When Cd0.5Zn0.5Se (alloy, F-43m) is measured, the band gap is 2.1 eV (experimental value quoted from Adachi's 2009 compilation). Within PBE0, ordered Cd0.5Zn0.5Se in No. 156 is found to have a computed Eg of 2.2 eV.

Within PBEsol, BiNaCs2Br6 in No. 225 is found to have a computed Eg of 3.0 eV.